Formula	Space group	System	Functional	Remark	Result	expt.
intermetallic Ta4Pt	No. 87	nickel at the platinum position (Ni_Pt), 1-in-5 replacement	MACE-MPA-0 (machine-learned potential)	-	substitution energy 1.31 eV	-
intermetallic Mg3PdCu	No. 63	(100) facet, 4.5-Å-thick slab	hybrid DFT (HSE06)	doubtful	density of states within about 0.2 eV of the Fermi level 0.437 states/eV per atom	-
Sr2IrCoSi2 (strontium iridium cobalt silicide)	No. 115	platinum at the iridium position (Pt_Ir), 1-in-4 replacement	DFT-PBEsol	-	density of states within about 0.4 eV of the Fermi level 0.532 states/eV per atom	-
stannite-type Cu2HgSnTe4	-	manganese at the copper position (Mn_Cu), 1-in-8 replacement	hybrid DFT (HSE06)	doubtful: the moment doesn't fit the electron count, so bands are partly filled on this k-mesh	theoretical widest gap near the Fermi level 0.278 eV; theoretical gap between filled and empty levels 0.000 eV; net spin moment of the cell 5 μB; largest spin moment on one atom 4.456 μB	-
Ti3As (titanium arsenide)	No. 82	niobium at the titanium position (Nb_Ti) (next to 2 As and 10 Ti), 1-in-24 replacement	r²SCAN+D3(BJ)-ATM	-	density of states within about 0.4 eV of the Fermi level 0.776 states/eV per atom	-
Zr3VN4 (zirconium vanadium nitride)	No. 221	-	PBEsol+DMFT	not the ground state	largest lasting moment of a d shell in the paramagnet 2.506 μB; largest instantaneous moment of a d shell 2.746 μB	-
intermetallic Y3NbFe8	No. 8	neutral yttrium vacancy (V_Y) (next to 12 Fe, 3 Nb and 1 Y), 36-atom simulation cell, with respect to the elemental phases	DFT-PBEsol	-	defect formation energy 2.66 eV	-
SiSe	No. 36	free-standing 2D crystal, 3 monolayers	DFT (LDA)	-	hole mass (harmonic mean over directions) 1.214 m_e	-
In2GaAsSb2	No. 115	neutral antisite indium on the arsenic sublattice (In_As), 24-atom simulation cell, with respect to the elemental phases	DFT-PBEsol	-	defect formation energy 1.63 eV	-
Cu3Ge (copper germanide)	No. 194	neutral germanium vacancy (V_Ge), 24-site supercell, μ_Cu at the Cu-rich limit	DFT (r2SCAN)	-	defect formation energy 1.02 eV	-
Mg5VRh6	Cmmm	-	PET-MAD-S 1.6 (machine-learned potential)	-	volume 14.4 Å³ per atom	-
willemite (Zn2SiO4)	-	-	DFT (r2SCAN)	-	hole mass (harmonic mean over directions) 2.889 m_e	-
BaRh2In	P63/mmc	(10-10) surface, 4.0 Å film	PBEsol+DMFT	-	largest lasting moment of a d shell in the paramagnet 0.191 μB; largest instantaneous moment of a d shell 1.104 μB; mass enhancement of the quasiparticles 1.363	-
Ca3Co2O6 (calcium cobalt oxide)	No. 167	-	hybrid DFT (HSE06)	-	lattice constant a 9.055 Å; lattice constant c 10.34 Å	a = 9.078, c = 10.384 Å (powder, 300 K, X-ray diffraction)
MnFeB8	P2/m	-	DFT-PBEsol	-	energy of mixing from MnB4 and FeB4 in the Pnnm structure -2.902 meV/atom; Poisson's ratio (Hill average) 0.187; longitudinal speed of sound in a polycrystal 11.33 km/s; transverse speed of sound in a polycrystal 7.030 km/s; elastic Debye temperature 1202 K	-
intermetallic Au3GaSn	No. 11	(100) facet, 10.9-Å-thick slab	DFT (r2SCAN)	-	density of states within about 0.2 eV of the Fermi level 0.318 states/eV per atom	-
Nb8Fe2PdSb4 (niobium iron palladium antimonide)	No. 5	molybdenum at the niobium position (Mo_Nb), 1-in-16 replacement	mTASK	-	density of states within about 0.4 eV of the Fermi level 0.639 states/eV per atom	-
cotunnite-type MnF2	No. 62	(001) facet, 6.9-Å-thick slab	hybrid DFT (HSE06)	not the ground state; doubtful: the cells may differ in a second way, such as a distortion that only some of them made, so their differences needn't come from the stated change	theoretical band gap 4.47 eV	bulk MnF2 (rutile, P42/mnm): band gap 9.0 eV
orthorhombic CdSnO3	-	(100) facet, 11.2-Å-thick slab	hybrid DFT (HSE06)	-	surface energy 1.17 J/m²	-
MgAg2SnTe4 (magnesium silver tin telluride)	No. 82	gallium at the tin position (Ga_Sn), 1-in-5 replacement	DFT-PBEsol	-	substitution energy -0.12 eV	-
Ti2SiAs3	P-4m2	-	optB86b-vdW	-	density of states within about 0.4 eV of the Fermi level 0.344 states/eV per atom	-
Nb2Au3	I4/mmm	(110) surface, 4.1 Å film	HSEsol	-	work function 4.45 eV	-
TiPtSe4 (titanium platinum selenide)	-	tantalum at the titanium position (Ta_Ti) in a sheet, 1-in-6 replacement	DFT-PBEsol	-	work function 4.65 eV	-
SnSi3 (tin silicide)	No. 1	-	DFT-PBEsol	-	theoretical widest gap near the Fermi level 0.236 eV; theoretical gap between filled and empty levels 0.236 eV	-
ScPdP (scandium palladium phosphide)	No. 189	(10-10) facet, 11.3-Å-thick slab	hybrid DFT (HSE06)	doubtful: it includes the strain energy of another functional's geometry	surface energy 1.78 J/m²	-
Na3GaI4 (sodium gallium iodide)	No. 139	neutral sodium vacancy (V_Na) (site 1 of 2), 32-atom simulation cell, with respect to the elemental phases	DFT-PBEsol	-	defect formation energy 2.44 eV	-
Cr3GaHfSe8	R3m	neutral F interstitial, 26-atom cell	hybrid DFT (HSE06)	doubtful: the moment doesn't fit the electron count, so bands are partly filled on this k-mesh	theoretical gap between filled and empty levels 0.000 eV; net spin moment of the cell 18.75 μB; largest spin moment on one atom 3.502 μB	-
Ni4CuSe8 (nickel copper selenide)	No. 216	(001) facet, 9.9-Å-thick slab	vdW-DF3-opt2	-	density of states within about 0.2 eV of the Fermi level 0.557 states/eV per atom	-
InGaSe2 (indium gallium selenide)	No. 25	-	MACE-MPA-0+D3(BJ) (machine-learned potential)	without LO-TO splitting	top optical phonon 282 cm⁻¹	-
Ga2NP	No. 115	arsenic at the nitrogen position (As_N), 1-in-8 replacement	HSE12s	-	theoretical widest gap near the Fermi level 1.437 eV; theoretical gap between filled and empty levels 1.437 eV	-
Ca2HfO4	Pbam	(100) surface, 14.2 Å film	PET-OMat-S (machine-learned potential)	-	surface energy 1.33 J/m²	-
Hf2TiSe6 (hafnium titanium selenide)	-	antimony at the titanium position (Sb_Ti) in a sheet, 1-in-4 replacement	DFT-PBEsol	-	work function 5.63 eV	-